First-principles data

Formula  Symmetry  Case  Method  Remark  Volume [Å3/atom]  experimental value
Ba2TiPdO6  No. 225  -  DFT-PBEsol  -  12.6  -
LiK2Rb2F5  No. 12  -  DFT-PBEsol  -  18.3  -
RbNaCdTe2  No. 119  -  DFT-PBEsol  -  33.6  -
CsLaS2  R-3m  -  SevenNet-0+D3(BJ) (machine-learned potential)  -  31.9  -
MgCuP  P63mc  -  PET-OMAD-S (machine-learned potential)  doubtful: it relaxed to a cell whose proportions differ from the given one's by over 8%  15.2  -
Ga6P2As3Sb  No. 115  +3% biaxial strain in the (001) plane  SevenNet-0 (machine-learned potential)  -  24.2  -
Mn  No. 225  -  TM  -  10.6  Mn (I-43m): volume 12.21 Å³/atom (298 K, diffraction)
Bi4SeTe5  No. 166  -  rVV10  -  35.0  -